DFT results

Q: What does HSE06 give for a sheet of Bi2SSe2 (R-3m) (3 layers)?
A: The theoretical smallest valence-to-conduction band gap at the same k-point is 0.815 eV.

Task: estimate the HSE06@PBE result for CaLaAlO₄(100) (I4mm) (5.6 Å film).
Answer: theoretical smallest valence-to-conduction band gap at the same k-point 3.407 eV

Task: estimate the HSE03 result for a (100) surface slab of germanium(II) telluride (about 12 Å thick, with Pb for the outermost Ge).
Answer: theoretical smallest valence-to-conduction band gap at the same k-point 0.721 eV

Q: What does PBE give for a sheet of InSbSeTe2 (R3m) (1 layer)?
A: The theoretical smallest valence-to-conduction band gap at the same k-point is 0.858 eV.

Q: What does PBEsol give for wolframite indium orthoniobate(001) (10.3 Å film)?
A: The theoretical smallest valence-to-conduction band gap at the same k-point is 2.629 eV.

Task: estimate the PBEsol result for In₂AlPAs₂(010) (Imm2) (12.5 Å film).
Answer: theoretical smallest valence-to-conduction band gap at the same k-point 1.060 eV

Task: estimate the HSE06@PBE result for ordered CsCl₀.₅Br₀.₅(10-10) (R-3m) (5.9 Å film).
Answer: theoretical smallest valence-to-conduction band gap at the same k-point 5.007 eV

Task: estimate the r2SCAN result for a (010) slab of sinoite (disilicon dinitride oxide) (8.3 Å film).
Answer: theoretical smallest valence-to-conduction band gap at the same k-point 3.635 eV

Q: What does HSE06@PBE give for ordered In₀.₅Al₀.₅N(11-20) (P3m1) (8.3 Å film)?
A: The theoretical smallest valence-to-conduction band gap at the same k-point is 1.976 eV.
Measurements on In0.5Al0.5N (alloy, wurtzite, P63mc) find an optical gap of 2.56 eV (film, sputtered on sapphire, degenerate n-type 10^20-10^21 cm-3, Burstein-Moss shifted).

Q: What does HSE06@PBE give for ordered Ge₀.₅Si₀.₅O₂(100) (P-42₁m) (6.5 Å film)?
A: The theoretical smallest valence-to-conduction band gap at the same k-point is 4.911 eV.

Q: What does SCAN give for In₃PAs₂(100) (C2) (12.6 Å film)?
A: The theoretical smallest valence-to-conduction band gap at the same k-point is 1.053 eV.
In the lab, bulk In3PAs2 (alloy, F-43m) shows a band gap of 0.7 eV (0 K, transmission edge and photoluminescence).

Task: estimate the HSE06@PBE result for Zn₃S₂Se (Imm2).
Answer: theoretical smallest valence-to-conduction band gap at the same k-point 3.133 eV